Simulation summary

compound; space group; measured; functional; remark; result
rhombohedral B6 Br1 K3 O10; R3m, no. 160; a = 10.125, c = 8.869 Å (296 K, diffraction); DFT (r2SCAN); -; lattice constant c 8.856 Å
gray arsenic; R-3m, no. 166; volume 21.53 Å³/atom (diffraction); B3LYP; it relaxed far from the starting structure; volume 48.9 Å³ per atom
monoclinic BaGa4Se7 (BGSe); Pc, no. 7; band gap 2.91 eV (80 K); rev-vdW-DF2; -; calculated band gap 1.46 eV
Bi2Mo2O9; P21/c; volume 14.81 Å³/atom (diffraction); rev-vdW-DF2; -; volume 14.9 Å³ per atom
benitoite (BaTiSi3O9); -; -; r²SCAN+D3; -; "isotropic shear modulus 61.8 GPa; isotropic Young's modulus 159 GPa; isotropic Poisson's ratio 0.285; elastic constant C11 199 GPa; elastic constant C12 71.1 GPa; elastic constant C13 86.3 GPa"
pyrite FeS2; Pa-3; volume 13.25 Å³/atom (diffraction); BEEF-vdW; -; volume 13.4 Å³ per atom
rhombohedral K2Mg(CO3)2 (dipotassium magnesium dicarbonate); R-3m, no. 166; -; r²SCANh; -; "elastic constant C33 64.5 GPa; elastic constant C44 10.4 GPa; elastic constant C66 62.9 GPa"
diopside (calcium magnesium disilicate); C2/c, no. 15; -; HSEsol; -; electronic permittivity 2.81